Simulation summary

Compound	Space group	System	Method	Remark	Result	observed
rhombohedral B1 Br1 N2 Sr2	R-3m	-2% biaxial strain in the (0001) plane	revPBE+D3(BJ)	doubtful	mh* (harmonic average over directions) 3.284 m_0	-
gallium phosphide	-	-	LDA	-	polycrystalline Poisson's ratio ν (Hill average) 0.241; theoretical Vickers hardness (Hv, empirical model) 8.517 GPa; longitudinal wave velocity of the polycrystalline aggregate 6.240 km/s; polycrystalline transverse sound velocity 3.647 km/s; Debye temperature derived from elastic moduli 445.7 K	Poisson's ratio = 0.31 (single crystal), Knoop hardness = 9.45 GPa (25 g load, varies by ±1550 MPa with indenter orientation), longitudinal speed of sound = 6.3 km/s, transverse speed of sound = 3.75 km/s, Debye temperature = 446 K (sphalerite)
monoclinic Br1 Cl1 Co1 H4 O2	Cm	spins ferromagnetic	HSE06	-	highest spin moment of any atom 2.707 Bohr magnetons	-
trigonal C2 Nb1 Si1	P3m1	-	PET-MAD-S 1.6 (machine-learned potential)	-	lowest zone-center optical phonon frequency (negative if imaginary) 107.5 cm⁻¹	-
trigonal As1 Cl1 Mn2	P3m1	-	PBEsol	not the ground state	ΔHf 0.17 eV atom⁻¹	-
triclinic Fe2 O14 P4 Sr1	P-1	-	PBEsol	not the ground state	volume per atom 12.3 A^3/atom	volume = 12.15 Å³/atom (298 K, diffraction)
tetragonal Au1 Na1 O8 Re2	I-4	at 3 GPa	BLYP	-	average electron effective mass 0.77 m_0	-
trigonal Mo1 N3 W2	P3m1	-	AM05	-	volume per atom 11.5 A^3/atom	-
orthorhombic Fe2 Ho3 Si3	Cmcm	-	PBE	-	ΔHf -0.68 eV atom⁻¹	-
orthorhombic Ba3 Hf1 O9 Ti2	Pmm2	-2.4% biaxial strain in the (100) plane	PBE	-	average electron effective mass 1.09 m_0	-
tetragonal Co1 Ru1 Ta1 Ti1	P4mm	-	PET-OMat-S (machine-learned potential)	-	ΔHf -0.40 eV atom⁻¹	-
rhombohedral ordered Mg0.5Cd0.5Te	R3m	-	PBE	-	average electron effective mass 0.12 m_0	-